Computed values

[SevenNet-0 (machine-learned potential)] LaLi5 [F-43m, cubic]: volume = 24.3 Å³/atom
[PET-OMAD-S (machine-learned potential)] ordered Cd0.8Zn0.2S0.8Te0.2 [Imm2, orthorhombic]: volume = 25.2 Å³/atom
[DFT-HSE06] ordered In0.4Al0.6As0.6Sb0.4 [Imm2, orthorhombic]: volume = 27.4 Å³/atom
[DFT-HSE06] Pt5Ga3 [Pbam, orthorhombic], under uniaxial strain of -2% in the [001] direction: volume = 14.8 Å³/atom; vs measured: unstrained Pt5Ga3 (Cmmm): volume = 14.74 Å³/atom (diffraction)
[MS-PBEl] SrRh4P3 [P4/mmm, tetragonal]: volume = 16.7 Å³/atom
[PET-OMat-S (machine-learned potential)] YZn4Ga [Cmmm, orthorhombic]: volume = 17.5 Å³/atom
[SevenNet-l3i5+D3(BJ) (machine-learned potential)] CClN [Pmmn, orthorhombic] (remark: doubtful: it relaxed to a cell whose proportions differ from the given one's by over 8%): volume = 18.9 Å³/atom; vs measured: volume = 21.63 Å³/atom (diffraction)
[DFT-PBEsol] ordered Mg0.25Zn0.75S0.5Se0.5 [Fmm2, orthorhombic]: volume = 21.6 Å³/atom
[DFT-PBEsol] Cu3AgZn2Si2Te8 [C2, monoclinic], biaxial ε_∥ = -0.5%, (010) plane: volume = 26.7 Å³/atom
[DFT-r2SCAN] W2RuCo5 [Amm2], +3% uniaxial strain along [010]: volume = 11.9 Å³/atom
[r²SCAN+D3(BJ)] Sn6H16O4P2 [P-1], +1.5% biaxial strain in the (100) plane: volume = 15.4 Å³/atom
[HSE06+D3] Si2H4O2SSe [Pc, monoclinic]: volume = 14.6 Å³/atom
[DFT-PBEsol] Mg2MnN3 [P-1, triclinic]: volume = 11.6 Å³/atom
[DFT-PBEsol] NaZrPO5 [C2/c, monoclinic], biaxial ε_∥ = +2.4%, (001) plane: volume = 13.2 Å³/atom
[WC] CrFe3 [R-3m, rhombohedral]: volume = 11.0 Å³/atom
[DFT-r2SCAN] Ag2SbAlTe4 [C2, monoclinic]: volume = 33.9 Å³/atom
[DFT-r2SCAN] LaYP2 [R-3m, rhombohedral]: volume = 25.3 Å³/atom
[DFT-PBEsol] TlSbF6 (thallium hexafluoroantimonate) [R-3, rhombohedral]: volume = 16.2 Å³/atom
[DFT-PBEsol] ZnPb3O4 [Amm2] (remark: doubtful: two programs disagree under PBEsol): volume = 19.2 Å³/atom
[rev-vdW-DF2] VS3 [Cmcm], at 1 GPa: volume = 16.1 Å³/atom
[BEEF-vdW] PbSi5Ge6 [P3m1, trigonal], P = 1.5 GPa: volume = 23.2 Å³/atom
[DFT-PBEsol] Ta2NbIr3In3 [Amm2, orthorhombic]: volume = 16.8 Å³/atom
[DFT-PBEsol] CoAu2SnIn [P3m1, trigonal], AFM stacking of FM (10-10) layers: volume = 18.7 Å³/atom
[DFT-HSE06] B2 neptunium monoselenide: volume = 22.9 Å³/atom
[rev-vdW-DF2] V2Pt3S3Se7 [P3m1, trigonal]: volume = 19.9 Å³/atom
[SevenNet-l3i5 (machine-learned potential)] B1 indium nitride, biaxial ε_∥ = -2.4%, (001) plane: volume = 12.7 Å³/atom; vs measured: unstrained InN (P63mc): volume = 15.39 Å³/atom (diffraction)
[DFT-r2SCAN] TiAu4 [Pnma, orthorhombic], biaxial ε_∥ = -0.75%, (001) plane: volume = 16.9 Å³/atom
[DFT-PBEsol] ordered Mg0.5Cd0.5S0.75Se0.25 [Cmm2, orthorhombic]: volume = 24.5 Å³/atom
[SevenNet-l3i5 (machine-learned potential)] VRhPd6 [P4/mmm, tetragonal]: volume = 15.0 Å³/atom
[DFT-HSE06] Y3CuSe6 [P-1, triclinic], under uniaxial strain of +3% in the [001] direction: volume = 25.5 Å³/atom
[PBEsol+U] Y6UO12 [R-3, rhombohedral]: volume = 13.8 Å³/atom
[DFT-PBEsol] CsK2Cr3Te6 [C2/m, monoclinic], AFM stacking of FM (100) layers: volume = 29.1 Å³/atom